{"formula": "LuSiGeNbO₈", "sg": "I4̄m2", "case": "under 8 GPa pressure", "xc": "PBE", "V/N [Å³ per atom]": 11.2}
{"formula": "magnesium lead sulfide (MgPbS₂)", "sg": "P4/mmm", "xc": "PBEsol", "remark": "without LO-TO splitting", "top zone-centre optical mode [cm-1]": 206}
{"formula": "titanium tungsten molybdenum sulfide (TiW₂MoS₈)", "sg": "P3m1", "case": "ε = +3% along [112̄0], all other strain components zero", "xc": "LDA", "theoretical band gap Eg [eV]": 0.00}
{"formula": "Li₂CdPb intermetallic", "sg": "Fm3̄m", "measured": "a = 6.69 Å (diffraction)", "xc": "PBEsol", "lattice parameter a [angstrom]": 6.735, "theoretical density [g cm⁻³]": 7.250, "⟨dNN⟩ [angstrom]": 2.917}
{"formula": "H-LaBO3", "sg": "P21/m", "case": "+1% uniaxial strain along [001]", "measured": "unstrained LaBO3 (Pnma): refractive index = 1.882 (at 589 nm, greatest principal value)", "xc": "PBE", "min. optical phonon freq. at Γ (imag. as negative) [cm-1]": 31.85, "average ε∞": 3.673, "long-wavelength index of refraction (isotropic average)": 1.917}
{"formula": "InGa2PSb2", "sg": "Imm2", "case": "+1.6% uniaxial strain along [100]", "xc": "SevenNet-0 (machine-learned potential)", "V/N [Å³ per atom]": 28.8}
{"formula": "yttrium scandium indium nitride (YSc₂InN₄)", "sg": "R3m", "xc": "PBE", "V/N [Å³ per atom]": 12.7}
{"formula": "yttrium nickel silicide (YNi₂Si₂)", "sg": "I4/mmm", "case": "-2% uniaxial strain parallel to [001]", "measured": "unstrained YNi2Si2 (I4/mmm): volume = 14.97 Å³/atom (diffraction)", "xc": "PET-OMat-S (machine-learned potential)", "V/N [Å³ per atom]": 14.8}
{"formula": "AuCd3", "sg": "Pm-3m", "case": "-0.8% biaxial strain in the (001) plane", "xc": "PBEsol", "density of electronic states g(E) within roughly 0.2 eV on either side of the Fermi level [states/eV per atom]": 0.286, "strain-induced change in total energy [meV/atom]": 0.637, "mean in-plane normal stress in the tension-positive convention [GPa]": -0.582}
{"formula": "potassium chromium oxide (K₈CrO₆)", "sg": "P6₃cm", "xc": "PBE+U", "lattice parameter a [angstrom]": 7.080, "cell length c [angstrom]": 14.71}
{"formula": "ZnSiN₂ (zinc silicon nitride)", "sg": "R3m", "xc": "HSE06", "theoretical minimum direct energy gap [eV]": 2.058}
{"formula": "vanadium niobium oxide (VNbO₄)", "sg": "Cmmm", "case": "(010)-plane biaxial strain: +1%", "xc": "PBE", "magnetization M [Bohr magnetons per atom]": 0.31}
{"formula": "KRbMn2F6", "sg": "Fm-3m", "case": "+0.75% biaxial strain in the (001) plane", "xc": "CHGNet 0.3.0+D3(BJ) (machine-learned potential)", "V/N [Å³ per atom]": 15.6}
{"formula": "lead zirconium tin oxide (Pb₂ZrSnO₆)", "sg": "P4/mmm", "xc": "SevenNet-l3i5 (machine-learned potential)", "min. optical phonon freq. at Γ (imag. as negative) [cm-1]": -154.0}
{"formula": "molybdenum vanadium phosphide (MoVP₂)", "sg": "Imm2", "xc": "MACE-MPA-0 (machine-learned potential)", "E_form [eV atom⁻¹]": -0.73}
{"formula": "Pt2PAsSe6", "sg": "Cm", "xc": "PBE", "remark": "doubtful: it includes the strain energy of another functional's geometry", "E_form [eV atom⁻¹]": -0.13}
{"formula": "indium gallium nitride (InGaN₂)", "sg": "P3m1", "xc": "PET-MAD-S 1.6 (machine-learned potential)", "V/N [Å³ per atom]": 13.4}
{"formula": "lanthanum yttrium telluride (LaYTe₆)", "sg": "Amm2", "xc": "PBEsol", "density of electronic states g(E) within roughly 0.2 eV on either side of the Fermi level [states/eV per atom]": 0.250}
{"formula": "GaAl4Sb5", "sg": "I-4", "xc": "PET-OMAD-S+D3(BJ) (machine-learned potential)", "min. optical phonon freq. at Γ (imag. as negative) [cm-1]": 72.00}
{"formula": "Zn6CN2Te", "sg": "Pmn21", "case": "+1.2% biaxial strain in the (100) plane", "xc": "PBE", "d_max from Zn to its first coordination shell [angstrom]": 2.058, "relative change in the (100) interplanar spacing [%]": -0.780}
{"formula": "Al₃GaSb₂As₂", "sg": "Cmm2", "xc": "PET-OMAD-S (machine-learned potential)", "V/N [Å³ per atom]": 25.8}
{"formula": "Ga2SeS", "sg": "P-6m2", "xc": "PBE+D3", "remark": "doubtful: it includes the strain energy of another functional's geometry", "E_form [eV atom⁻¹]": -0.66}
{"formula": "Ba₂MgB₆O₁₂", "sg": "R3̄", "case": "under 1.5 GPa pressure", "measured": "Ba2MgB6O12 (R-3) at ambient pressure: volume = 11.57 Å³/atom (293 K, diffraction)", "xc": "MACE-MPA-0 (machine-learned potential)", "V/N [Å³ per atom]": 11.8}
{"formula": "zinc-blende boron phosphide", "case": "ε = -3% along [110], all other strain components zero", "measured": "BP (F-43m): smallest direct gap = 4.25 eV (film, photo- and electroreflectance)", "xc": "r2SCAN", "theoretical minimum direct energy gap [eV]": 3.134}